First-principles data

compound & symmetry & system & theory & remark & result & measured \\
\hline
Ni$_{10}$PtFe & C2/m & - & HSE06 & - & E$_{f}$ -0.2 eV per atom & - \\
Fe$_{2}$SiGe & P4/mmm & - & LDA & without LO-TO splitting & ω$_{max}$(Γ) 354 cm-1 & - \\
Cs$_{2}$SeI$_{4}$ & I4/mmm & - & SCAN+rVV10 & - & E$_{f}$ -1.2 eV per atom & - \\
Cd$_{4}$Mg$_{2}$S$_{3}$Se$_{3}$ & P3m1 & +2% biaxial strain parallel to (0001) & r²SCAN & without LO-TO splitting & ω$_{max}$(Γ) 358 cm-1 & - \\
RhZnF$_{6}$ & R$\bar{3}$ & +2.4% biaxial strain parallel to (0001) & SevenNet-0 (machine-learned potential) & - & atomic volume 14 Å³/atom & - \\
ZnFr$_{2}$F$_{5}$ & P4/mmm & uniaxial [110] strain of +2% & PBEsol & without LO-TO splitting & ω$_{max}$(Γ) 453 cm-1 & - \\
BaSeBr & Immm & uniaxial [010] strain of -3% & LDA & - & E$_{strain}$ 2.136 meV atom⁻¹; stress along the uniaxial loading direction (positive for tension) -0.645 GPa & - \\
ScAt3 & Cmcm & - & r2SCAN+D3(BJ) & - & orientationally averaged effective hole mass (harmonic average) 0.356 m0 & - \\
LaGa3O6 & Pc & - & DSH & - & theoretical band gap 5.0 eV & - \\
Nb$_{3}$TaAsP$_{3}$ & Cm & - & HSE06 & - & atomic volume 16 Å³/atom & - \\
CuRu$_{2}$Nb & P4/mmm & - & SOGGA & - & near-Fermi-level density of states (DOS, window half-width ≈ 0.2 eV) 0.986 states/eV per atom; mean Fermi speed 3.219 10⁵ m/s & - \\
hcp Co & P6$_{3}$/mmc & [1$\bar{1}$00]–[0001] shear strain: +3% & PBEsol+SOC & - & theoretical band gap 0.0 eV & unstrained Co (P63/mmc): band gap 0 eV (a metal, no gap) \\